GGA-PBEsol run on α-quartz GeO2 [P3221] (remark: without LO-TO splitting) finished: top zone-centre optical mode = 903 1/cm; vs expt.: highest zone-centre phonon = 960 cm⁻¹ (Raman)
PET-MAD-S 1.6+D3(BJ) (machine-learned potential) run on tetragonal Ba2HfPbO6 [P4/mmm], +3% biaxial strain in the (001) plane finished: volume per atom = 16 Å³ per atom
rev-vdW-DF2 run on V2SbTe2 [P63/mmc] finished: average DOS within approximately ±0.2 eV of the Fermi level = 0.808 states/eV per atom, spin polarisation in the vicinity of the Fermi level = 52.13 %, maximum site-projected spin moment = 1.417 μ_B
LAK run on orthorhombic HfWTi2O8 [Cmmm] finished: average DOS within approximately ±0.4 eV of the Fermi level = 0.269 states/eV per atom, spin polarisation in the vicinity of the Fermi level = 77.04 %, maximum site-projected spin moment = 1.286 μ_B
MACE-MPA-0 (machine-learned potential) run on rutile chromium(IV) oxide [P42/mnm], started as Pnnm finished: volume per atom = 10 Å³ per atom; vs expt.: volume = 9.50 Å³/atom (diffraction)
GGA-PBEsol run on Sc5AlN6 [C2/m], -0.5% biaxial strain in the (001) plane finished: unit cell dimension a = 16.10 Å, lattice parameter b = 3.104 Å, length of lattice vector c = 5.425 Å, density = 4.353 g/cm3, mean nearest-neighbour distance = 2.176 Å, minimum first-shell distance around N = 2.119 Å
r²SCAN run on trigonal MgZn7S6Se2 [P3m1], +3% biaxial strain in the (0001) plane finished: average electron effective mass = 0.18 m_0
rigid-ion Morse (force field) run on titanium(IV) oxide-II (remark: without LO-TO splitting) finished: top zone-centre optical mode = 853 1/cm; vs expt.: TiO2 (rutile, P42/mnm): highest zone-centre phonon = 826 cm⁻¹ (Raman)